Simulation summary

r2SCAN+SOC gives TiCu3 [Fm-3m] an electronic DOS in a window of about ±0.2 eV centered on the Fermi energy of 0.712 states/eV per atom. r2SCAN meta-GGA gives NbPtGa [F-43m] an average electron effective mass of 0.15 m₀. DFT (PBEsol) predicts that Hg6S2Se3Te [P3m1] has an average volume per atom of 28.5 Å³ per atom. DFT-LDA predicts that YPdZn2Al [Imm2] has an average volume per atom of 17.2 Å³ per atom. r2SCAN meta-GGA predicts that Ni2CuIn [I4/mmm] has an average volume per atom of 12.9 Å³ per atom. DFT (PBEsol) predicts that InGaBP3 [P3m1] ((0001) plane strained biaxially by -1%) has a calculated lowest direct band-gap energy E_dir of 0.265 eV. M11 gives half-Heusler NbFeSb a calculated E_g of 5.85 eV. In experiments on it, the band gap is 0.41 eV (room-temperature FTIR reflectance). DFT (PBEsol) predicts that LiSr2AgO4 [P4/mmm] (-3% uniaxial deformation along [001]) (remark: without LO-TO splitting) has a highest Γ-point phonon frequency of 573 cm⁻¹.